GGA-PBEsol run on tetragonal SrMoO4 finished: volume = 14.4 Å³ per atom [expt.: volume = 14.71 Å³/atom (diffraction)]